Computed values

Q: What does r2SCAN give for Y(OH)Se (#11)?
A: The formation energy is -2.19 eV/atom.

Q: What does r2SCAN give for Cs4KAg3F12 (I4/mmm)?
A: The electron mass m* in the basal (ab) plane is 15 m_0 and the conduction-band effective mass along c is 0.61 m_0.

Task: estimate the r2SCAN+rVV10 result for CsKSiTe$_2$S (#2).
Answer: mean Bader basin volume V$_{Bader}$ of Cs 41.7 Å^3, mean Bader basin volume V$_{Bader}$ of K 23.7 Å^3, mean Bader basin volume V$_{Bader}$ of Si 11.7 Å^3, mean Bader basin volume V$_{Bader}$ of Te 57.0 Å^3 and mean Bader basin volume V$_{Bader}$ of S 36.1 Å^3

Task: estimate the r2SCAN+rVV10 result for La4As3Se (I4/mmm).
Answer: mean Bader charge on lanthanum atoms 1.65 e, mean Bader charge on arsenic atoms -1.73 e and mean Bader charge on selenium atoms -1.41 e

Task: estimate the r2SCAN shifted to the HSE06 gap result for Ac(BH$_4$)$_3$ (#226).
Answer: RI (long-wavelength limit) 1.52, electronic part of the relative permittivity (ε$_{el}$) 2.31, index of refraction at 589 nm 1.54, Abbe no. 41, direct absorption onset at α = 1 μm⁻¹ 6.56 eV and calculated absorption edge offset above E$_g$ 0.00 eV

Task: estimate the r2SCAN+rVV10 result for CsLiPb$_2$Br$_6$ (#146).
Answer: energy separation ΔE to the next valence band 0.88 eV

Task: estimate the r2SCAN shifted to the HSE06 gap + spin-orbit coupling result for Sr$_2$Bi$_2$Se$_5$ (#164).
Answer: RI (long-wavelength limit) 3.31, electronic part of the relative permittivity (ε$_{el}$) 11.0, index of refraction at 589 nm 3.68, zero-frequency electronic birefringence Δn(0) 0.379, optical birefringence at 589 nm 0.190 and direct absorption onset at α = 1 μm⁻¹ 0.72 eV

Q: What does HSE06 give for SrMn$_2$V$_2$O$_8$ (#110)?
A: The magnitude of the largest Mn magnetic moment within atomic spheres is 4.13 μB.

Task: estimate the r2SCAN result for InNbO$_4$ (#12).
Answer: shear elastic modulus 46.3 GPa, Young's modulus (Y) 127 GPa, Poisson ratio (ν) 0.37, crystallographic density D$_x$ 5.26 g/cm^3, hydrostatic bulk modulus 165 GPa and universal elastic anisotropy index 1.3
When InNbO4 (P2/c) is measured, the bulk modulus is 179 GPa (powder, synchrotron X-ray diffraction under pressure).

Task: estimate the r2SCAN result for VH$_2$ (#139).
Answer: bulk modulus 124 GPa

Q: What does r2SCAN+U+rVV10 give for RbTlNiBr$_6$ (#149)?
A: The local magnetic moment on Ni is 1.65 μB and the local magnetic moment on Br is 0.04 μB.

Q: What does r2SCAN+rVV10 give for C$_{17}$H$_{13}$BrO$_2$Se (#2)?
A: The main component V$_{zz}$ of the EFG tensor at Se is -32.0 ×10²¹ V/m², the EFG asymmetry (Se) is 0.23, the main component V$_{zz}$ of the EFG tensor at Br is 72.9 ×10²¹ V/m², the EFG asymmetry (Br) is 0.06, the magnitude of C$_Q$(Br) is 544 MHz and the position of the highest-frequency peak in the bromine NQR spectrum is 272 MHz.